Crystal  Symmetry  Theory  Remark  Average volume per atom [Å³ per atom]  measured
orthorhombic ordered LaSe$_{0.5}$S$_{1.5}$  Imm2  GGA-PBEsol  -  25.9  -
monoclinic Y$_{2}$RhSn  P2$_{1}$/m  SevenNet-0 (machine-learned potential)  doubtful: it relaxed to a cell whose proportions differ from the given one's by over 8%  25.3  -
post-perovskite CaSnO$_{3}$  -  r²SCAN  -  12.2  CaSnO3 (Pm-3m): volume = 10.97 Å³/atom (diffraction)
cubic V  Fd$\bar{3}$m  EAM (force field)  -  14.4  V (Im-3m): volume = 13.83 Å³/atom (298 K, diffraction)
tetragonal TiW$_{8}$  I4/mmm  GGA-PBEsol  -  15.6  -
tetragonal KTlCl$_{4}$  I4$_{1}$/a  TM  -  29.3  volume = 30.33 Å³/atom (diffraction)
LaAgS2O8  P-3m1  SevenNet-0 (machine-learned potential)  -  15.5  -
BaTaNO2  Imma  GGA-PBEsol  -  13.7  -
triclinic LiCN$_{4}$H$_{2}$O  P$\bar{1}$  r2SCAN+D4  -  9.9  -
Sc2SiS  R-3m  r2SCAN+rVV10  -  19.0  -
orthorhombic CaAs$_{2}$  Pnma  PET-OMAD-S (machine-learned potential)  -  22.1  -
orthorhombic La$_{2}$OSe$_{2}$  Cmc2$_{1}$  r²SCAN  -  25.7  -
rhombohedral La$_{2}$O$_{3}$  R$\bar{3}$c  MACE-MPA-0 (machine-learned potential)  -  17.8  La2O3 (Ia-3): volume = 18.62 Å³/atom (diffraction)
monoclinic AsSb$_{4}$P  Cm  r2SCAN+D3(BJ)  -  28.8  -
tetragonal Sr$_{2}$La$_{6}$LiMg$_{3}$  I4mm  r²SCAN  -  36.3  -
cubic ZrNbFe$_{4}$  F$\bar{4}$3m  GGA-PBEsol  -  13.2  -